DFT results

Task: estimate the r2SCAN+rVV10 result for GaSr2SbS5 (space group #62).
Answer: average volume per atom 24.5 Å3/atom

Task: estimate the r2SCAN result for Sc2Ni2Sn (space group P4/mbm).
Answer: average volume per atom 16.8 Å3/atom
Experimentally, it has a volume of 17.00 Å³/atom (diffraction).

Task: estimate the r2SCAN result for Mg3Rh2Cu (space group Cmmm).
Answer: average volume per atom 14.8 Å3/atom

Q: What does r2SCAN+rVV10 give for MnNbOF5·4H2O (space group #4)?
A: The average volume per atom is 9.9 Å3/atom.

Task: estimate the r2SCAN result for Sn2Sc (space group #141).
Answer: average volume per atom 23.5 Å3/atom

Q: What does r2SCAN give for Ti2PdCu2 (space group Immm)?
A: The average volume per atom is 14.1 Å3/atom.

Task: estimate the r2SCAN result for Dy4NiIn (space group F-43m).
Answer: average volume per atom 25.6 Å3/atom

Q: What does r2SCAN give for Nd3RuO7 (space group Amm2)?
A: The average volume per atom is 14.0 Å3/atom.

Q: What does r2SCAN+U give for Fe32O35 (space group #1)?
A: The average volume per atom is 10.5 Å3/atom.

Q: What does r2SCAN+rVV10 give for half-Heusler MgLiP?
A: The average volume per atom is 17.8 Å3/atom.

Q: What does r2SCAN give for MnLu2Se4 spinel?
A: The average volume per atom is 26.6 Å3/atom.

Task: estimate the r2SCAN result for SnZn2Ti (space group #123).
Answer: average volume per atom 16.6 Å3/atom

Task: estimate the r2SCAN result for Al2Ca4Si2O11 (space group #5).
Answer: average volume per atom 10.8 Å3/atom

Task: estimate the r2SCAN result for stannite copper cadmium germanium selenide (space group #121).
Answer: average volume per atom 23.1 Å3/atom

Q: What does r2SCAN give for Al2CoTa3C (space group #227)?
A: The average volume per atom is 13.7 Å3/atom.

Task: estimate the r2SCAN result for WMgYNaO6 (space group #4).
Answer: average volume per atom 11.4 Å3/atom

Task: estimate the r2SCAN result for P2-sodium cobalt oxide.
Answer: average volume per atom 9.3 Å3/atom

Q: What does r2SCAN give for Ti3C2 MXene (space group #194)?
A: The average volume per atom is 12.3 Å3/atom.

Q: What does r2SCAN give for Fe3Sn2Ge3 (space group P-1)?
A: The average volume per atom is 17.4 Å3/atom.

Task: estimate the r2SCAN+rVV10 result for barium oxide (BaO) (space group #194).
Answer: average volume per atom 24.6 Å3/atom

Task: estimate the r2SCAN result for Ga3Nb (space group #139) (non-spin-polarized).
Answer: average volume per atom 15.7 Å3/atom
In experiments on Ga3Nb (I4/mmm), the volume is 15.69 Å³/atom (diffraction).

Q: What does r2SCAN give for Co4Nb3B7 (space group #63)?
A: The average volume per atom is 9.2 Å3/atom.
In experiments on it, the volume is 9.40 Å³/atom (diffraction).

Q: What does r2SCAN give for CuLiTe (space group #216)?
A: The average volume per atom is 18.9 Å3/atom.

Task: estimate the r2SCAN result for ScIr2Si2 (space group I4/mmm).
Answer: average volume per atom 15.6 Å3/atom

Q: What does HSE06 give for Sc4SiN3 (space group #194)?
A: The average volume per atom is 13.1 Å3/atom.

Q: What does r2SCAN give for GaMn2Si (space group #107)?
A: The average volume per atom is 13.4 Å3/atom.

Task: estimate the r2SCAN result for TaAs (space group I41md).
Answer: average volume per atom 17.3 Å3/atom

Q: What does optB86b-vdW give for Pd2Se3 (space group R-3m)?
A: The average volume per atom is 19.6 Å3/atom.

Q: What does r2SCAN give for MoTi (space group #65)?
A: The average volume per atom is 15.8 Å3/atom.

Q: What does r2SCAN give for Mn2LuGe2 (space group #139)?
A: The average volume per atom is 17.2 Å3/atom.

Q: What does r2SCAN give for GaAlP2O8 (space group #5)?
A: The average volume per atom is 14.2 Å3/atom.

Q: What does PBEsol give for Pt2Si3 (space group #194)?
A: The average volume per atom is 15.8 Å3/atom.